Compound	Space group	Case	Method	Result	expt.
LiAlS2	I-42d	start: HSE06	GW (G₀W₀@HSE06)	calculated band-gap energy 5.7 eV	-
double perovskite WCrCa₂O₆	-	-	DFT (PBE)	net magnetic moment μ 0.2 Bohr magnetons per atom	-
Nb₂HfBa₃O₉	P3̄m1	-	r2SCAN meta-GGA	crystal density 7.24 g/cm3; decomposition energy (negative if stable) 20 meV/atom; cohesive energy of the solid 6.67 eV atom⁻¹; density of states at the Fermi energy 0.29 per eV per atom	-
CuEuP	I4₁md	-	r2SCAN meta-GGA	formation enthalpy -1.0 eV atom⁻¹	-
ScMnO₃	P6₃cm	-	r2SCAN meta-GGA	formation enthalpy -3.0 eV atom⁻¹	-
BaMn(CO3)2	R-3m	-	r2SCAN meta-GGA	atomic volume 13 Å³/atom	-
Nb₂Te₂I₃Cl₃	P1̄	-	r²SCAN+D4	formation enthalpy -0.9 eV atom⁻¹	-
PbSiO₃	Pcca	-	r2SCAN meta-GGA	atomic volume 14 Å³/atom	PbSiO3 (P2/c): volume 14.93 Å³/atom (diffraction)